First-principles data

## Mn2SbPSe6 (R3, rhombohedral), -1.2% biaxial strain in the (0001) plane
rVV10 results
lattice strain Δd/d0 of the (0001) planes: 1.383 %

## Nb3N5 (Cmcm, orthorhombic), +1.2% uniaxial strain along [100]
PBE results
maximum first-shell bond length around nitrogen: 2.298 Å
mean lateral strain ε_lat: -0.434 %

## CuPt-ordered InGaP2, +1% biaxial strain in the (0001) plane
PBE results
mean atomic volume: 24 Å3/atom

## SrHfTe6, isolated sheet, +4% biaxial strain in its plane
PBEsol results
density of electronic states g(E) within roughly 0.2 eV on either side of the Fermi level: 0.490 states/eV per atom
energy relative to the unstrained structure: 38.67 meV per atom
mean normal membrane stress (tension positive): 5.934 N/m

## antiperovskite Co3ZnN, spins ferromagnetic
RPBE results
magnetic moment per atom: 0.6 μB per atom

## trigonal Se, at 4 GPa
PET-OMAD-S+D3(BJ) (machine-learned potential) results
mean atomic volume: 21 Å3/atom
experiment: Se (P3221) at ambient pressure: volume = 27.10 Å³/atom (diffraction)

## In2AlAs3 (Imm2)
revPBE results
theoretical direct band gap: 0.446 eV

## scacchite (MnCl2) (R-3m)
rev-vdW-DF2 results
remark: not the ground state
magnetic moment per atom: 1.7 μB per atom

## ZrNb7N8 (C2/m, monoclinic)
r²SCAN results
density of electronic states g(E) within roughly 0.4 eV on either side of the Fermi level: 0.356 states/eV per atom

## CsRbF2 (R-3m, rhombohedral)
HSE06@PBE results
theoretical direct band gap: 7.594 eV

## Sb2Te3, isolated sheet, +4% uniaxial strain in its plane, at right angles to a shortest lattice vector
r²SCAN+D4 results
electron affinity χ: 4.0 eV

## La2ScAlO6 (P4/mmm, tetragonal)
PW91 results
E_f: -3.4 eV per atom

## HfZrCrN3 (P3m1, trigonal)
PBE results
E_f: -1.3 eV per atom

## MoSn2S6 (C2/m, monoclinic), -3.6% biaxial strain in the (001) plane
HSE06 results
magnetic moment per atom: 0.2 μB per atom

## SiC7 (P-43m, cubic), +1% biaxial strain in the (001) plane
PBE results
static εr: 7

## V2W2CN3 (Pmm2, orthorhombic), +1% biaxial strain in the (001) plane
optB88-vdW results
mean atomic volume: 10 Å3/atom

## ErFe4Al8 (I4/mmm, tetragonal)
PBE results
E_f: -0.4 eV per atom

## BeY3PS4 (P-43m, cubic)
PBE results
unit cell dimension a: 5.872 Å
mass density: 3.567 g/cm³
average nearest-neighbor distance: 2.384 Å
minimum first-shell distance around S: 2.058 Å
maximum first-shell bond length around sulfur: 2.058 Å

## Mn6RuPd (P-6m2, hexagonal), +1.5% biaxial strain in the (0001) plane, other dimensions held
PBEsol results
density of electronic states g(E) within roughly 0.2 eV on either side of the Fermi level: 1.119 states/eV per atom
energy relative to the unstrained structure: 9.941 meV per atom
⟨σ∥⟩ (tension positive): 8.823 GPa

## LaAg2In (Fm-3m), +2.25% biaxial strain in the (110) plane
PBEsol results
mean atomic volume: 23 Å3/atom
experiment: unstrained LaAg2In (Fm-3m): volume = 22.90 Å³/atom (diffraction)

## MnFeCo2 (Cmm2, orthorhombic)
r²SCAN results
magnetic moment per atom: 2.3 μB per atom

## WMoN (R3m), at 6 GPa
PBEsol results
mean atomic volume: 12 Å3/atom

## Pb2SnTiO6 (P4mm)
LDA+U results
theoretical band gap Eg: 1.9 eV

## PtCoO2 delafossite
PBE results
remark: doubtful
density of electronic states g(E) within roughly 0.2 eV on either side of the Fermi level: 0.172 states/eV per atom
average band velocity magnitude at EF: 6.018 10⁵ m/s

## TaMoGe2Si2 (Amm2, orthorhombic)
PBEsol results
remark: doubtful: it includes the strain energy of another functional's geometry
E_f: -0.4 eV per atom

## Cr4OS3I4 (Pmm2, orthorhombic)
LDA results
magnetic moment per atom: 1.0 μB per atom

## ZrC (P6_3/mmc, hexagonal)
PBE results
mean atomic volume: 13 Å3/atom
experiment: ZrC (Fm-3m): volume = 12.98 Å³/atom (298 K, diffraction)

## Rb2LiOs2O6 (R-3)
rSCAN results
magnetic moment per atom: 0.1 μB per atom

## BaCaTi2O6 (Amm2)
SevenNet-0 (machine-learned potential) results
E_f: -3.1 eV per atom

## GaSb
LDA results
mean atomic volume: 28 Å3/atom

## Al5N4As (I-4, tetragonal)
PBEsol results
E_f: -1.1 eV per atom

## LaAlO3 (I4/mcm, tetragonal)
BLYP results
remark: doubtful: it includes the strain energy of another functional's geometry
E_f: -3.5 eV per atom
experiment: La2Al2O6 (R-3c): formation enthalpy = -3588 kJ/mol (298 K)